{"formula": "Xe", "sg": "Pm-3n, no. 223", "experiment": "Xe (solid, Fm-3m): band gap = 9.3 eV (55 K)", "xc": "r2SCAN+D3(BJ)", "calculated smallest direct gap [eV]": 6.670}
{"formula": "LuAlO3", "sg": "Imma, no. 74", "xc": "r2SCAN+D3(BJ)-ATM", "calculated smallest direct gap [eV]": 5.226}
{"formula": "B3N2As", "sg": "I-4m2, no. 119", "case": "-1.2% uniaxial deformation along [001]", "xc": "r²SCAN", "calculated smallest direct gap [eV]": 1.428}
{"formula": "rutile SnO2", "sg": "P42/mnm, no. 136", "experiment": "band gap = 3.6 eV (n-type)", "xc": "GGA-PBEsol", "calculated smallest direct gap [eV]": 0.919}
{"formula": "CdBr2", "sg": "Fm-3m, no. 225", "experiment": "CdBr2 (R-3m): band gap = 4.5 eV", "xc": "GGA-PBEsol", "calculated smallest direct gap [eV]": 1.240}
{"formula": "hexagonal ZnTiO3", "experiment": "band gap = 3.06 eV", "xc": "evGW@r2SCAN", "calculated smallest direct gap [eV]": 6.186}
{"formula": "Lu3CuO6", "sg": "P-1, no. 2", "xc": "rev-vdW-DF2", "calculated smallest direct gap [eV]": 0.896}
{"formula": "LuNbO4", "sg": "P2/c, no. 13", "xc": "HSEsol+SOC", "calculated smallest direct gap [eV]": 5.163}
{"formula": "Ca3STe2", "sg": "I4/mmm, no. 139", "xc": "HSE", "calculated smallest direct gap [eV]": 2.608, "harmonic average of the effective mass of holes over crystal directions [mₑ]": 0.352}
{"formula": "BaNiO2", "sg": "Cmcm, no. 63", "case": "shear strain of +3.6% between the [001] and [010] directions", "xc": "TPSSh", "calculated smallest direct gap [eV]": 1.786, "E_strained − E_unstrained [meV/atom]": 1.472, "shearing stress (τ) [GPa]": 0.834}
{"formula": "zincblende MgTe", "case": "+2% uniaxial deformation along [110]", "experiment": "unstrained MgTe (F-43m): band gap = 3.5 eV (quoted in the Experimental column of Table 1)", "xc": "TASK", "calculated smallest direct gap [eV]": 4.710}
{"formula": "Ga3AlPAs3", "sg": "Amm2", "xc": "LAK", "remark": "doubtful: the cell may not be fully relaxed", "calculated smallest direct gap [eV]": 1.548}